DFT results

| formula | space group | case | theory | remark | result | observed |
|---|---|---|---|---|---|---|
| PdNb2 | Fmmm | - | HSE12s | doubtful: differences from other cells or methods may come from unequal k-meshes, smearings or other settings; without LO-TO splitting | ω_max(Γ) 234 cm^-1 | - |
| SnZn2Hf3 | P4/mmm | - | DFT-HSE06 | - | average volume per atom 19.4 A^3/atom | - |
| A15 Mo3Ge | - | - | DFT-PBEsol | - | average volume per atom 14.8 A^3/atom | - |
| CuCs2Fr2Br3 | Cmmm | - | DFT-r2SCAN | - | conduction-band effective mass 0.56 mₑ | - |
| CaClI | C2/m | -3% uniaxial strain along [001] | HSE06+D3 | - | computed lowest direct band-gap energy E_dir 5.395 eV; strain energy per atom 3.636 meV/atom; σ (uniaxial, tension positive) -0.927 GPa | - |
| orthorhombic SiS2 | - | [100] axis strained uniaxially by +3% | PBEsol+D3(BJ) | doubtful: it relaxed to a cell whose proportions differ from the given one's by over 8% | min. optical phonon freq. at Γ (imag. as negative) 86.52 cm^-1 | - |
| Rb2TeBr4I2 | C2/m | - | GW (G0W0@HSE06) | - | computed band-gap energy 3.14 eV | - |
| NbAl | P21/m | - | SCAN+rVV10 | - | density of electronic states g(E) within roughly 0.2 eV on either side of the Fermi level 0.498 states/eV per atom; mean Fermi velocity ⟨vF⟩ 4.471 10⁵ m/s | - |
| ordered In0.8Al0.2P0.2As0.8 | R3m | - | PBEsol0 | - | computed lowest direct band-gap energy E_dir 1.588 eV | - |
| TiCuAl2 | I-4m2 | - | HSEsol | - | computed band-gap energy 0.00 eV | - |
| AlHg2CuS4 | I-4 | - | r2SCAN+D3(BJ)-ATM | - | conduction-band effective mass 0.11 mₑ | - |
| CrCu2S4 | P-42m | (001)-plane biaxial strain: +2% | DFT-HSE06 | - | computed lowest direct band-gap energy E_dir 1.364 eV | - |
| Ti3C2V | P63/mmc | - | SevenNet-0 (machine-learned potential) | without LO-TO splitting | ω_max(Γ) 705 cm^-1 | - |
| ordered Cs0.5K0.5MgSb | P4mm | - | DFT-HSE06 | - | unit cell dimension a 4.871 angstrom; unit-cell edge length c 8.873 angstrom; volumetric mass density 3.662 g/cm^3; mean NN distance 3.190 angstrom; mean nearest-neighbour (NN) distance of antimony for a coordination number of 4 2.930 angstrom | - |
| CuAu-type In0.5Ga0.5As | - | - | PBE0-1/3 | - | computed lowest direct band-gap energy E_dir 1.713 eV | In0.5Ga0.5As (alloy, F-43m): band gap = 0.72 eV (polycrystal, 300 K, direct, n = 5e16 to 2.5e18 cm-3, photoconductivity) |
| 3R-InCuO2 | - | [11-20] axis strained uniaxially by +1.5% | MACE-MPA-0 (machine-learned potential) | without LO-TO splitting | ω_max(Γ) 580 cm^-1 | unstrained InCuO2 (3-layer polytype, R-3m): highest zone-centre phonon = 678 cm⁻¹ (powder, Raman) |